First-principles data

[PET-OMat-S (machine-learned potential)] MoInO4 in P-3m1 (remark: without LO-TO splitting): maximum zone-center phonon frequency (no LO-TO splitting) = 894 1/cm
[r2SCAN+D3(BJ)] Mo3S4Se2 in Cm, P = 6 GPa (remark: doubtful): electron effective mass m* = 0.56 m_e
[PBEsol] lutetium scandate in R3m (remark: without LO-TO splitting): maximum zone-center phonon frequency (no LO-TO splitting) = 618 1/cm
[rev-vdW-DF2] MnCr2O8 in P-3, spins parallel: volume per atom = 13.3 Å^3/atom
[PET-OMat-S+D3(BJ) (machine-learned potential)] ordered HfS0.5Se1.5 in P3m1: lowest ω_opt(Γ) (< 0 if imaginary) = 25.86 1/cm
[HSE06+BSE] Be2PN3 in Cmc2_1: RI at 589 nm (incl. excitons) = 2.095
[HSEsol] Na2ZnBr4 in Cmmm, under biaxial strain of +1% in the (001) plane: theoretical lowest direct bandgap = 4.365 eV
[TASK] MgGeTe2 in P4/mmm (remark: doubtful: so small a gap may close between the k-points): theoretical VBM–CBM gap = 0.09 eV
[PBEsol] ordered Pb2Se2.5S0.5 in C2/m: density ρ = 7.483 g/cm3, avg. NN distance rNN = 2.779 Å, a = 17.93 Å, unit-cell parameter b = 4.221 Å, c = 8.114 Å, conventional-cell β = 114.8 degrees
[HSE06] tetragonal triuranium silicide, under biaxial strain of +0.8% in the (100) plane (remark: doubtful: the average over energy may be far from the value at the Fermi level itself, and can even change the other way): D(E) averaged from about 0.2 eV below to about 0.2 eV above EF = 1.012 states/eV per atom
[r2SCAN] K2TaAlO6 in I4/mmm: a = 5.522 Å, c = 7.811 Å, density ρ = 5.329 g/cm3, avg. NN distance rNN = 2.092 Å
[PBEsol] calcium metavanadate in C2/m: ε(0) = 22.0; vs observed: static permittivity = 10.2 (ceramic, microwave frequency)
[LAK] MgLaNi2In2 in P-3m1 (remark: doubtful: it includes the strain energy of another functional's geometry): formation energy = -0.26 eV/atom
[PET-MAD-S 1.6 (machine-learned potential)] Cd3Zn3S2Se4 in P3m1: volume per atom = 24.6 Å^3/atom
[LDA] Nb5Ru in Cmmm, [001]–[100] shear strain: +1.5%: D(E) averaged from about 0.2 eV below to about 0.2 eV above EF = 0.768 states/eV per atom
[MGGAC] Se3Te2 in Cc, +1.2% biaxial strain in the (001) plane: theoretical lowest direct bandgap = 1.621 eV; vs observed: Te0.4Se0.6 (alloy, P3121): band gap = 1.25 eV (film, transmittance and reflectance)
[r2SCAN] Ca2Ga2O5 in Ima2, -1.2% uniaxial strain parallel to [010]: median of the energy distribution of optical transitions = 9.706 eV, strain energy Es = 1.056 meV per atom, stress along the uniaxial loading direction (positive for tension) = -2.109 GPa
[PBEsol] KLiCrO4 in I-4: theoretical lowest direct bandgap = 3.053 eV
[PBEsol] RuCo2Ni in Cm, [100]–[010] shear strain: +0.75%: theoretical VBM–CBM gap = 0.00 eV
[SOGGA] Sc3CdIr4Rh4Al4 in P-43m: volume per atom = 14.6 Å^3/atom
[r2SCAN] K2ZnSnSe4 in I-42m: lowest ω_opt(Γ) (< 0 if imaginary) = 74.52 1/cm
[PBEsol] Sn2TiO4 in P4_2/mbc: volume per atom = 15.2 Å^3/atom
[r2SCAN0] tetragonal strontium stannate, P = 1.5 GPa: strong optical absorption onset E_onset at 10 μm⁻¹ = 5.789 eV, spectral reflectance at 589 nm = 8.581 %, index of refraction n for 589 nm light = 1.829, k at 589 nm = 0.000, index of refraction n for 193 nm light = 2.066, k at 193 nm = 0.235
[rMS-RPBEl] MoWTl2O8 in Pmmm: D(E) averaged from about 0.4 eV below to about 0.4 eV above EF = 0.284 states/eV per atom
[AM05] CrGaB2O6 in R-3, magnetic moments in a 120° spiral: largest atomic spin magnetic moment = 2.400 μ_B, total energy with respect to the solution started from parallel spins = 0.935 meV per Cr atom
[PET-OMAD-S (machine-learned potential)] YBiS in P4/nmm: K0 = 70 GPa
[PBEsol] HfPtCuIn in F-43m (remark: without LO-TO splitting): maximum zone-center phonon frequency (no LO-TO splitting) = 157 1/cm
[RPA@r2SCAN] NiTeBr in R3m (remark: doubtful: it includes the strain energy of another functional's geometry): formation energy = -0.32 eV/atom
[PBEsol] In4Al2Sb3As3 in P-4m2, +2.4% biaxial strain in (001), no Poisson relaxation: strain energy Es = 11.62 meV per atom, average in-plane stress (σxx + σyy)/2 (tensile > 0) = 2.509 GPa
[rev-vdW-DF2] CuS2C2O6F6 in P-1, uniaxially strained by -1.5% along [010], zero transverse strain: largest atomic spin magnetic moment = 0.659 μ_B, strain energy Es = 0.825 meV per atom, stress along the uniaxial loading direction (positive for tension) = -0.573 GPa
[r2SCAN] YCu2BiO2Se2 in Cmm2, P = 15 GPa: maximum distance from Y to its first-shell neighbors = 2.235 Å, (V − V0)/V0 = -11.97 %
[PBEsol] AlZn2SbO6 in R3, fixed ScZn2SbO6 cell: direction-averaged hole mass mh (harmonic mean) = 2.571 m_e, modulus of rigidity (Hill average) = 69.16 GPa, Young's modulus (Voigt–Reuss–Hill average) = 176.2 GPa, second-order elastic constant C11 = 261.8 GPa, second-order elastic constant C12 = 98.57 GPa